Calculated properties

Li₅NbSi₂O₉·H₂O (space group P1, No. 1) by DFT-r2SCAN => ρ_calc 3.05 g/cm³, energy relative to competing phases 103 meV/atom, cohesive energy (E_coh) 5.23 eV atom⁻¹
Na₄Li₃Mo₃O₁₂Cl (space group P-43n, No. 218) by r2SCAN, of the electrons alone, at long wavelengths => index of refraction (n) 1.545, linear birefringence 0.000
LiCoAl₅ (space group P4/mmm, No. 123) by DFT-r2SCAN => resistivity ρ at 300 K 10.6 μΩ·cm
PbTeI₆ (space group P312, No. 149) by HSE06 with spin-orbit coupling => fraction of the CBM spin texture along a single axis (HSE06) 57 %, conduction-band-edge spin splitting calculated with HSE06 2 meV, CBM split-off energy calculated with HSE06 0.617 eV, HSE06+SOC band gap 1.33 eV, fraction of the valence-band-edge spin texture along a single axis (HSE06) 44 %, HSE06 spin splitting at the valence band maximum 43 meV
hafnium phosphide (HfP) (space group Fm-3m, No. 225) by DFT-PBEsol => logarithmically averaged phonon energy ħω_log 13.0 meV, clean-limit London penetration depth 36 nm, intrinsic coherence length ξ0 226 nm, superconducting gap anisotropy on the Fermi surface 58 %, product λ⟨ω²⟩ of EPC constant and mean square phonon frequency 249 meV²
Zr₈Rh₉Sb₉ (space group I-4m2, No. 119) by DFT-r2SCAN (remark: the magnetic order is undecided) => magnetic moment per atom 0.00 μB per atom
ScAuSi (space group P-6m2, No. 187) by r2SCAN, from the Fermi surface => average plasma frequency 1.47 eV
ZrGe₂TeF₆ (space group Amm2, No. 38) by r2SCAN+D4 => magnetic moment per atom 0.00 μB per atom
SrInPO₄ (space group Pnma, No. 62) by r2SCAN+rVV10 with independent particles and HSE06's gap, where absorption reaches 1 per μm (remark: by direct transitions alone, 0.14 eV above the indirect gap) => photon energy at which the absorption coefficient reaches 1 μm⁻¹ 4.09 eV
LiAgTe (space group Pnma) by DFT-r2SCAN => cell volume per atom 22.7 Å³ per atom
sulvanite Cu3NbSe4 (space group P-43m) by DFT-HSE06 => theoretical energy band gap 2.26 eV [lab value: optical gap 2.17 eV (from a Tauc plot for direct transitions, at an unstated temperature, by diffuse reflectance, on a powder)]
Ag₆SbAsS₆ (space group R3, No. 146) by DFT-r2SCAN => magnetic moment per atom 0.00 μB per atom
KSeS (space group I-42d) by r2SCAN+rVV10 => formation energy -0.80 eV atom⁻¹
CdAsP (space group I2₁2₁2₁, No. 24) by r2SCAN+rVV10 => ρ_calc 5.17 g/cm³, energy relative to competing phases 24 meV/atom, cohesive energy (E_coh) 2.78 eV atom⁻¹
AuGaCl₄ (space group Cmcm, No. 63) by r2SCAN+rVV10 => magnetic moment per atom 0.00 μB per atom
MgHfF6 (space group R-3) by DFT-r2SCAN => static dielectric constant 5.3
Rb₂(NO₂)Cl (space group Amm2, No. 38) by DFT-r2SCAN => high-frequency dielectric constant ε∞ (r2SCAN) 2.40
Rb3Au3As2 (space group R-3m) by r2SCAN, of the electrons alone, at long wavelengths => linear birefringence 0.475, index of refraction (n) 2.705
ScGa(CN₂)₃ (space group P-6c2, No. 188) by DD-r2SCANH with spin-orbit coupling => theoretical energy band gap 3.45 eV
rubidium tantalate (RbTaO₃) (space group R-3, No. 148) by DFT-r2SCAN => formation energy -2.85 eV atom⁻¹
awaruite (FeNi₃) by DFT-r2SCAN => magnetic moment per atom 1.33 μB per atom [lab value: saturation moment per atom 1.22 μB (single crystal, 300 K, atomically ordered, volume magnetization)]
YInTe₃ (space group R3m, No. 160), temperature: 300 by Boltzmann equation in r2SCAN+rVV10 => Tr(κL)/3 at 300 K from DFT (r2SCAN) and the Boltzmann transport equation 3.62 W/mK, minimum principal component of κph(300 K) from the BTE at the r²SCAN level 0.98 W/mK, wave-like tunneling fraction of the lattice thermal conductivity at 300 K from the Boltzmann transport equation with r2SCAN 1 %
KAu₅ (space group P6/mmm, No. 191) by DFT-r2SCAN => ρ_calc 13.25 g/cm³, energy relative to competing phases -43 meV/atom, cohesive energy (E_coh) 3.24 eV atom⁻¹, DOS at EF 0.22 per eV per atom
Zn₂GeSe₄ (space group I-42m, No. 121) by DFT-HSE06 => theoretical minimum direct energy gap 2.33 eV
Tl₄SeCl₂ (space group I-42d, No. 122) by DFT-HSE06 => theoretical minimum direct energy gap 1.78 eV
Heusler Cu₂ZrAl (space group Fm-3m, No. 225) by DFT-PBE => formation energy -0.37 eV atom⁻¹
L12 La₃In by DFT-PBE => formation energy -0.30 eV atom⁻¹
2H-lead iodide (space group P-3m1, No. 164) by rev-vdW-DF2 => formation energy -0.63 eV atom⁻¹ [lab value: formation enthalpy -175.5 kJ/mol (standard enthalpy quoted from a thermochemical table)]
Y2BiPa3O12 (space group Cmmm) by DFT-r2SCAN => ρ_calc 8.95 g/cm³, energy relative to competing phases 6 meV/atom, cohesive energy (E_coh) 7.16 eV atom⁻¹
Sr₂AuAs (space group Fm-3m, No. 225) by DFT-r2SCAN => cell volume per atom 27.5 Å³ per atom
Li₃CuCl₄ (space group Pm-3m, No. 221) by DFT-r2SCAN (remark: without LO-TO splitting) => ω_max(Γ) 229 cm-1
La₄Bi₂O₆(SO₄)Se₂ (space group P1, No. 1) by DFT-r2SCAN => formation energy -2.51 eV atom⁻¹